DFT results

| crystal | space group | theory | remark | ΔH_f [eV atom⁻¹] | experiment |
|---|---|---|---|---|---|
| Ca2Sc3Se6 | C2/m | PET-MAD-S 1.6 (machine-learned potential) | - | -2.09 | - |
| NiWO4 (nickel tungsten oxide) | P21/c | GGA-PBEsol | - | -1.63 | NiWO4 (P2/c): formation enthalpy -1130 kJ/mol (298 K, Kubaschewski's thermochemical tables) |
| TaW2Mo | Fm-3m | SOGGA | doubtful: it includes the strain energy of another functional's geometry | -0.07 | - |
| HfTiS4 | Imma | r²SCAN | - | -1.65 | - |
| BaCuSnSb | Cmcm | PET-MAD-S 1.6 (machine-learned potential) | - | -0.61 | - |
| YMnPdSi2 | I-4m2 | PET-OMat-S (machine-learned potential) | - | -0.76 | - |
| LiSrZnF6 | P312 | r2SCAN+D4+SOC | doubtful: it includes the strain energy of another functional's geometry | -2.95 | - |
| Ni3Ag5 | Cmmm | SevenNet-l3i5 (machine-learned potential) | - | 0.24 | - |